{"formula": "tetragonal ScRuCo₂C", "sg": "P4/mmm, tetragonal", "xc": "DFT-LDA", "density of states N(E) averaged over approximately E_F ± 0.4 eV [states/eV per atom]": 0.645, "near-E_F spin polarization [%]": -19.88, "largest atomic spin magnetic moment [μB]": 0.472}
{"formula": "orthorhombic Ta₃Mn", "sg": "Cmmm, orthorhombic", "xc": "PET-OMat-S (machine-learned potential)", "lowest zone-centre optic mode frequency (negative when imaginary) [cm-1]": 75.36}
{"formula": "cubic Cs₂KMoBr₆", "sg": "Fm3̄m, cubic", "xc": "BEEF-vdW", "magnetic moment per atom [μ_B/atom]": 0.30}
{"formula": "hexagonal Gd₂O₃", "xc": "DFT-LDA", "magnetic moment per atom [μ_B/atom]": 2.80}
{"formula": "rhombohedral MgZnSe₂", "sg": "R3̄m, rhombohedral", "xc": "GGA-PBEsol", "remark": "doubtful: the gap is so narrow that the bands may be inverted", "average electron effective mass [m_e]": 0.22}
{"formula": "Cu2CdGeSe3Te", "sg": "Cm", "case": "-1% uniaxial strain along [010]", "xc": "r2SCANh", "calculated lowest direct bandgap [eV]": 0.673}
{"formula": "tetragonal HfPt₂Au", "sg": "I4/mmm, tetragonal", "xc": "GGA-PBEsol", "lowest zone-centre optic mode frequency (negative when imaginary) [cm-1]": 113.0}
{"formula": "rhombohedral PbB₂GeO₆", "sg": "R3̄, rhombohedral", "xc": "HSE06 hybrid DFT", "lowest zone-centre optic mode frequency (negative when imaginary) [cm-1]": 84.75}
{"formula": "trigonal In₅AlP₄Sb₂", "sg": "P3m1, trigonal", "xc": "DFT-LDA", "cell volume per atom [Å3/atom]": 26.8}
{"formula": "trigonal YScAg₂Ge₂", "sg": "P3m1, trigonal", "xc": "GGA-PBEsol", "calculated E_gap [eV]": 0.00}
{"formula": "monoclinic CdNb₂O₆", "sg": "C2/m, monoclinic", "xc": "HSE06 hybrid DFT", "lowest zone-centre optic mode frequency (negative when imaginary) [cm-1]": 85.00}
{"formula": "rhombohedral BaPt", "sg": "R3̄m, rhombohedral", "xc": "r2SCAN meta-GGA", "intraband plasma energy for polarisation parallel to the basal plane [eV]": 1.872, "direction-averaged ρλ [10⁻¹⁶ Ω m²]": 38.38, "ρλ perpendicular to the c-axis [10⁻¹⁶ Ω m²]": 36.52, "ρλ figure of merit for c-axis transport [10⁻¹⁶ Ω m²]": 42.74}
{"formula": "ScTi4Cu", "sg": "P4/mmm", "xc": "rVV10", "cell volume per atom [Å3/atom]": 17.5}
{"formula": "tetragonal YVO₄", "sg": "I4₁/amd, tetragonal", "case": "uniaxial strain ∥ [001]: +1.5%", "xc": "HSE06 hybrid DFT", "calculated E_gap [eV]": 4.39, "experimental value": "unstrained YVO4 (I41/amd): optical gap = 4.0 eV (approximate absorption edge)"}
{"formula": "monoclinic ZnN₂F₂", "sg": "C2/m, monoclinic", "xc": "rVV10", "a [Å]": 5.580, "b [Å]": 3.222, "density [g/cm³]": 3.093, "mean nearest-neighbor separation [Å]": 1.697, "∠(a, c) of the conventional cell [deg]": 90.64, "min. F–1NN distance [Å]": 2.092}
{"formula": "ZrTiS4", "sg": "P-3m1", "xc": "r2SCAN+D3(BJ)", "calculated lowest direct bandgap [eV]": 0.648}
{"formula": "triclinic La₂YScO₆", "sg": "P1, triclinic", "xc": "M08-HX", "calculated lowest direct bandgap [eV]": 8.032}
{"formula": "Y₂C electride", "case": "under biaxial strain of -1.6% in the (0001) plane", "xc": "BEEF-vdW", "cell volume per atom [Å3/atom]": 22.3, "experimental value": "unstrained Y2C (R-3m): volume = 22.71 Å³/atom (diffraction)"}
{"formula": "orthorhombic Y₄S₃O₄", "sg": "Amm2, orthorhombic", "xc": "optB88-vdW", "orientationally averaged effective hole mass (harmonic average) [m_e]": 0.919}
{"formula": "Hf2Ti3VN6", "sg": "P-3m1", "xc": "DFT-LDA", "calculated E_gap [eV]": 0.00}
{"formula": "SrAl4O7", "sg": "C2/c", "case": "-2% uniaxial strain along [010]", "xc": "SevenNet-0 (machine-learned potential)", "cell volume per atom [Å3/atom]": 13.4, "experimental value": "unstrained SrAl4O7 (C2/c): volume = 13.03 Å³/atom (diffraction)"}
{"formula": "KScTeSe", "sg": "P1", "xc": "r2SCAN+D3(BJ)-ATM", "remark": "doubtful: it includes the strain energy of another functional's geometry", "ΔH_mix relative to KScSe₂ (R3̄m) and KScTe₂ (R3̄m) [meV per atom]": 19.01}
{"formula": "trigonal MgAs₂O₆", "sg": "P3̄1m, trigonal", "case": "uniaxial strain ∥ [112̄0]: -2.4%", "xc": "AM05", "remark": "without LO-TO splitting", "highest-frequency Γ mode without LO–TO splitting [cm-1]": 743}
{"formula": "orthorhombic TiIrRhPt", "sg": "Pmmm, orthorhombic", "case": "uniaxial strain ∥ [100]: +1.5%", "xc": "WC+SOC", "density of states N(E) averaged over approximately E_F ± 0.2 eV [states/eV per atom]": 0.543, "mean magnitude of the group velocity on the Fermi surface [10⁵ m/s]": 4.823}